Compound & Symmetry & Theory & Result & experimental value \\
\hline
chromium niobium nitride (Cr$_{2}$NbN$_{3}$) & P6$_{3}$/mmc, hexagonal & r2SCAN & highest magnetic moment on any atom 2.37 μB; saturation magnetic polarisation J$_{s}$ 0.00 T; magnitude of the spin polarization at the Fermi level 0.00 %; energy of the lowest non-ferromagnetic order relative to the ferromagnetic state -118 meV per magnetic atom & - \\
NaGdMnTiO6 & Pc & r2SCAN & highest magnetic moment on any atom 6.86 μB; saturation magnetic polarisation J$_{s}$ 0.00 T; energy of the lowest non-ferromagnetic order relative to the ferromagnetic state -10 meV per magnetic atom & - \\
cesium yttrium iron arsenide (CsYFe$_{4}$As$_{4}$) & P4/mmm, tetragonal & r2SCAN & highest magnetic moment on any atom 2.73 μB; saturation magnetic polarisation J$_{s}$ 0.00 T; magnitude of the spin polarization at the Fermi level 0.00 %; energy of the lowest non-ferromagnetic order relative to the ferromagnetic state -94 meV per magnetic atom & - \\
AlB2-type manganese diboride & - & r2SCAN & highest magnetic moment on any atom 2.92 μB; saturation magnetic polarisation J$_{s}$ 0.00 T; magnitude of the spin polarization at the Fermi level 0.00 %; energy of the lowest non-ferromagnetic order relative to the ferromagnetic state -209 meV per magnetic atom & ordered moment = 2.6 μB (for Mn, by neutron diffraction), saturation moment per atom = 0.0833 μB (AlB2 type, bulk magnetic measurements) \\